Computed values

[r2SCAN+D3(BJ)] Al8Te4Se3S (space group P3m1), -1.2% biaxial strain in the (0001) plane: calculated band gap = 1.31 eV
[DFT (PBE)] In8PAs7 (space group R3), +1.5% uniaxial strain along [1-100]: calculated band gap = 0.00 eV
[DFT (PBEsol)] Mn2PdNi5 (space group Pmmm): calculated band gap = 0.00 eV
[WC] GeSi5 (space group P3m1), +1% biaxial strain in the (0001) plane: calculated band gap = 0.28 eV
[PBE0+D3(BJ)-ATM] Ba3SnTi2O9 (space group P4/mmm), +1% biaxial strain in the (100) plane, other dimensions held: calculated band gap = 3.88 eV
[HSE06@PBE] Ca2SnO4 (space group Pbam), -1.5% uniaxial strain along [001], other dimensions held: calculated band gap = 4.42 eV; vs measured: unstrained Ca2SnO4 (Pbam): band gap = 5.05 eV
[hybrid DFT (HSE06)] cubic Na3SbSe4, -1.2% biaxial strain in the (001) plane: calculated band gap = 1.80 eV
[DFT (r2SCAN)] Li2SnMoO6 (space group R3): calculated band gap = 2.45 eV
[HSE06@PBE] ZrSnGe4Si2O16 (space group Cm): calculated band gap = 4.00 eV
[PBE0] HfTiO4 (space group P4/mmm): calculated band gap = 3.54 eV; vs measured: HfTiO4 (orthorhombic, Pbcn): optical gap = 3.42 eV (nanostructure, nanocrystalline sputtered film, allowed indirect transition, optical transmission)
[HSEsol] beta-Si3N4, started as P63: calculated band gap = 5.66 eV; vs measured: Si3N4 (amorphous): band gap = 5.0 eV (stoichiometric)
[PW91] LaNi2 (space group Fd-3m), on the lattice of HfNi2: calculated band gap = 0.00 eV; vs measured: unstrained LaNi2 (phase not stated): band gap = 0 eV (a metal, no gap)
[HSEsol] Al2PAs (space group Cm): calculated band gap = 2.04 eV
[DFT (PBEsol)] ZrSi3O8 (space group Fmm2), +1.5% biaxial strain in the (100) plane: calculated band gap = 4.75 eV
[DFT (PBE)] Ca2Si2AsP2Cl3 (space group Cm): calculated band gap = 0.00 eV
[DFT (PBEsol)] KLaTi2O6 (space group Fm-3m): calculated band gap = 1.75 eV
[GW (G₀W₀@PBE)] cubic antiperovskite Na3OI, +2.4% biaxial strain in the (001) plane, other dimensions held: calculated band gap = 2.97 eV
[HSE06@PBE] Cd2ZnSe3 (space group I-4m2): calculated band gap = 1.53 eV; vs measured: Cd2ZnSe3 (alloy, P63mc): band gap = 1.99 eV (295 K, photoluminescence)
[PBE0@PBE] CdP2 (space group I4_122), +4.5% shear strain between [110] and [001]: calculated band gap = 1.95 eV; vs measured: unstrained CdP2 (phase not stated): band gap = 2.02 eV
[DFT (LDA)] Se (space group P3_121): calculated band gap = 0.23 eV; vs measured: band gap = 1.74 eV (hexagonal, 300 K)
[WC] ZrC (space group P6_3/mmc): calculated band gap = 0.00 eV
[DFT (PBE)] beta-Ge3N4 (space group P63/m): calculated band gap = 1.86 eV
[DFT (PBEsol)] HfSiO4 (space group F-43m): calculated band gap = 4.81 eV; vs measured: HfSiO4 (amorphous): band gap = 6.0 eV
[rSCAN] A-site-ordered spinel CuGaCr4S8 (remark: doubtful: the gap is so narrow that the bands may be crossed or inverted): calculated band gap = 0.11 eV